First-principles data

[r²SCAN] Ga5P2As2Sb in R3m, at p = 6 GPa: computed energy band gap = 0.40 eV
[LDA] AlSeCl in P-1: computed energy band gap = 3.13 eV
[v2-sregTM] CrIr3 in Pm-3m, -0.75% (110) biaxial strain: computed energy band gap = 0.00 eV
[vdW-DF3-opt1] SeOF2 in P21/m: computed energy band gap = 3.72 eV
[HSE] Ga5P3As2 in R3m, lattice fixed to that of In5P3As2: computed energy band gap = 0.16 eV [experiment: unstrained GaAs0.4P0.6 (alloy, F-43m): band gap = 2.1 eV (300 K)]
[vdW-DF3-opt1] MgPb2SnS4 in P2/m: computed energy band gap = 0.00 eV
[HSE] AgAlO2 in P63/mmc: computed energy band gap = 2.89 eV [experiment: AgAlO2 (Pna21): band gap = 2.95 eV (powder)]
[HSEsol] Ta5Cr in C2/m: computed energy band gap = 0.00 eV